Computed values

TiFeCoAl [F-43m, cubic] by HSE06 -> theoretical band gap 1.4 eV
Y3PdAl3Ge2 [P-62m, hexagonal] by HSE06 -> theoretical band gap 0.0 eV
Ti2Os3P2 [R3m, rhombohedral] by r2SCAN-L (remark: doubtful: the gap is so narrow that the bands may be crossed or inverted) -> theoretical band gap 0.1 eV
Sr5Se4Te [Immm, orthorhombic], +2.4% [001] uniaxial strain by HSE06 -> theoretical band gap 2.7 eV
KNa3Te2 [P-4m2, tetragonal], with the lattice vectors of KNa3Se2 by DSH -> theoretical band gap 4.2 eV
Cd5Se4Te [I4/mmm, tetragonal] by LDA -> theoretical band gap 0.0 eV; vs lab value: CdSe0.8Te0.2 (alloy, P63mc): band gap = 1.56 eV (film, optical absorption)
In2Ga2AlAs2P3 [Cm, monoclinic] by HSE06 -> theoretical band gap 1.8 eV
CsAuCuTe2 [Cmme] by mTASK -> theoretical band gap 0.0 eV